DFT results

Mg1 Mn6 Se5 Te2 in R3m, at the lattice parameters of MgZn6Se5Te2 by GGA-PBEsol => density of states within about 0.4 eV of the Fermi level 0.545 states/eV per atom, spin polarisation near the Fermi level -38.00 %, largest spin moment on one atom 4.212 μB
Ir3 Pt1 Si4 Zr2 in P-4m2 by vdW-DF2 => density of states within about 0.2 eV of the Fermi level 0.461 states/eV per atom
Cu1 Ir3 Si4 Ti2 in P-4m2 by PET-OMat-S (machine-learned potential) => formation energy -0.61 eV/atom
Mg1 O4 Sn3 in P4mm by MACE-MPA-0+D3(BJ) (machine-learned potential) => volume 17.7 Å³/atom
Ag2 Ni1 Sn1 in P4/nmm by r²SCAN => volume 16.6 Å³/atom
Ba3ZnN2O in P4/mmm by SevenNet-l3i5 (machine-learned potential) => formation energy -1.05 eV/atom
Ag1 Cu3 Ge2 S4 Se2 in P1 by LDA => calculated smallest direct gap 0.254 eV
Ge3Te4 in R-3m by vdW-DF (remark: doubtful: it includes the strain energy of another functional's geometry) => formation energy 0.03 eV/atom
Ca2 Rh3 Zn1 in R-3m by MS0 => calculated band gap 0.00 eV
Co2 Ni1 Pd1 in P4/nmm by r²SCAN => formation energy 0.02 eV/atom
Cd1 Se3 Sn1 Zn1 in Imm2 by GGA-PBEsol => volume 28.7 Å³/atom
LaBiS in P4/nmm, -1.6% biaxial strain in the (001) plane by vdW-DF-cx (remark: doubtful: the k-mesh, or the interpolation on it, may be too coarse) => density of states within about 0.2 eV of the Fermi level 0.106 states/eV per atom
Ge3 Hf2 O9 Sn1 in P4/mmm, at 1.5 gigapascals by GGA-PBEsol => hole mass (harmonic mean over directions) 1.655 m_e
C6H3F3 in C2/c, at 3 gigapascals by HSE06+D3 (remark: doubtful) => hole mass (harmonic mean over directions) 2.788 m_e
Bi2 Nb1 Si2 Zr1 in P4mm by SCAN (remark: doubtful) => density of states within about 0.2 eV of the Fermi level 0.305 states/eV per atom
Br3 Hg1 K1 in Pm-3m by r²SCAN => density 4.629 g/cm³, mean distance to the nearest neighbour 3.011 Å, lattice constant a 5.561 Å, mean distance from the K site to its 12 nearest neighbours 3.932 Å
Au1 Ca1 Ge1 Na1 S4 in C2 by HSE06 => electron effective mass 0.39 m_e
Co1 Ge1 Re1 in P-62m by PBEsol+SOC => density of states within about 0.2 eV of the Fermi level 0.988 states/eV per atom, largest spin moment on one atom 0.384 μB, largest orbital moment on one atom, in size 0.032 μB
Hf2 S8 Ta1 V1 in P3m1 by PBEsol+SOC => magnetic moment 0.09 μB/atom
β-gallium(III) selenide in Cc, uniaxial [010] strain of +1%, laterally clamped by HSE06 => calculated smallest direct gap 2.120 eV, energy relative to the unstrained cell 0.291 meV/atom, uniaxial stress, positive in tension 0.530 GPa [measured: unstrained Ga2Se3 (β, Cc): band gap 1.98 eV (300 K, electrical)]
C24H14N2O2Te2 in P21/c by HSE06+D3 => density 2.078 g/cm³, mean distance to the nearest neighbour 1.200 Å, lattice constant a 6.631 Å, lattice constant c 31.55 Å, β of the conventional cell 92.43 °, mean distance from the Te site to its 2 nearest neighbours 2.057 Å
NaLaSn2O6 in P4/mmm by MACE-MPA-0 (machine-learned potential) (remark: without LO-TO splitting) => highest zone-center phonon 732 cm-1
rocksalt yttrium nitride, +0.8% isotropic strain within the (110) plane by LDA (remark: without LO-TO splitting) => highest zone-center phonon 202 cm-1
Nb3Au in Pm-3n by r²SCAN => lattice constant a 5.214 Å, density 11.14 g/cm³, mean distance to the nearest neighbour 2.684 Å, shortest distance from Au to its first shell of neighbours 2.915 Å, longest distance from Au to its first shell of neighbours 2.915 Å [measured: a = 5.208 Å (diffraction)]
Ca2PbBiO6 in R3 by GGA-PBEsol => density of states within about 0.2 eV of the Fermi level 0.217 states/eV per atom
Bi1 Mo1 N3 in Ama2 by GGA-PBEsol => hole mass (harmonic mean over directions) 0.440 m_e, median energy of the optical transitions 3.377 eV
KAg3ZnC6N6 in P312 by HSE06 => formation energy 0.19 eV/atom
VCd3 in Pm-3m, -1.5% uniaxial strain along [110] by PBEsol+SOC (remark: not the ground state) => magnetic moment 0.67 μB/atom
NaC9H7O7 in P-1, uniaxial [001] strain of -1.5%, laterally clamped by r²SCAN+D3(BJ) => lowest optical phonon at the zone centre (negative if imaginary) 55.88 cm⁻¹, mean electronic relative permittivity 2.709, long-wavelength refractive index (mean over directions) 1.646
Li1 Rh1 Ta1 Tl1 in F-43m by vdW-DF-C09 => elastic constant C44 77.39 GPa, Poisson's ratio (Hill average) 0.333, longitudinal speed of sound in a polycrystal 4.233 km/s, transverse speed of sound in a polycrystal 2.118 km/s, elastic Debye temperature 281.2 K
molybdenum disulfide (MoS2) in P63mc by r²SCAN+rVV10 => volume 17.8 Å³/atom [measured: MoS2 (R3m): volume 17.61 Å³/atom (diffraction)]
Ag1 Br2 Cl1 Cs1 in I4/mmm by r²SCAN => refractive index at 589 nm 1.003, extinction coefficient at 589 nm 1.117, refractive index at 193 nm 1.998, extinction coefficient at 193 nm 0.356